{"formula": "FeIO6Rb", "sg": "No. 149", "xc": "PBEsol+U+SOC", "largest spin moment on one atom [μB]": 3.706, "largest orbital moment on one atom, in size [μB]": 0.014}
{"formula": "O8P2Zn3", "sg": "No. 2", "case": "-1.5% uniaxial strain along [010]", "measured": "unstrained O8P2Zn3 (C2/c): volume = 12.80 Å³/atom (diffraction)", "xc": "r2SCAN meta-GGA", "volume [Å³ per atom]": 11.1}
{"formula": "La3O9Sc2Y", "sg": "No. 156", "case": "on the lattice of La3YLu2O9", "xc": "HSE06 hybrid DFT", "computed band gap [eV]": 4.95}
{"formula": "Co4PtPd3", "sg": "R3m", "xc": "MACE-MPA-0 (machine-learned potential)", "remark": "without LO-TO splitting", "top optical phonon [cm⁻¹]": 250}
{"formula": "GeSSe", "case": "2D sheet", "xc": "r2SCAN meta-GGA", "remark": "doubtful", "ionization potential [eV]": 6.33}
{"formula": "Al2Co5Ti3", "sg": "No. 123", "case": "-1.2% biaxial strain in the (001) plane", "xc": "PBEsol+DMFT", "largest lasting moment of a d shell in the paramagnet [μB]": 0.523, "largest instantaneous moment of a d shell [μB]": 1.607, "mass enhancement of the quasiparticles": 1.599}
{"formula": "C18H10F2N2Te4", "sg": "No. 2", "xc": "rVV10", "energy of formation [eV per atom]": -0.06}
{"formula": "Ta4N3", "sg": "I4/mmm", "xc": "BLYP", "density of states within about 0.2 eV of the Fermi level [states/eV per atom]": 0.301}
{"formula": "CdGaLiSe4Zn", "sg": "No. 82", "case": "+2.25% biaxial strain in the (110) plane", "xc": "HSE06 hybrid DFT", "mean electron mass [electron masses]": 0.17}
{"formula": "Ba2IrPtSb2", "sg": "No. 187", "xc": "DFT (PBEsol)", "density of states within about 0.2 eV of the Fermi level [states/eV per atom]": 0.913, "shear modulus (Hill average) [GPa]": 22.17, "Young's modulus (Hill average) [GPa]": 60.04, "elastic constant C11 [GPa]": 132.5, "elastic constant C12 [GPa]": 99.02, "elastic constant C13 [GPa]": 35.64}
{"formula": "HfInSc", "sg": "No. 129", "xc": "MACE-MPA-0 (machine-learned potential)", "energy of formation [eV per atom]": -0.19}
{"formula": "BaHf2O6Pb", "sg": "No. 25", "xc": "MACE-MPA-0 (machine-learned potential)", "shear modulus (Hill average) [GPa]": 79.14, "Young's modulus (Hill average) [GPa]": 202.5, "Poisson's ratio (Hill average)": 0.279, "longitudinal speed of sound in a polycrystal [km/s]": 5.366, "transverse speed of sound in a polycrystal [km/s]": 2.970, "elastic Debye temperature [K]": 401.6}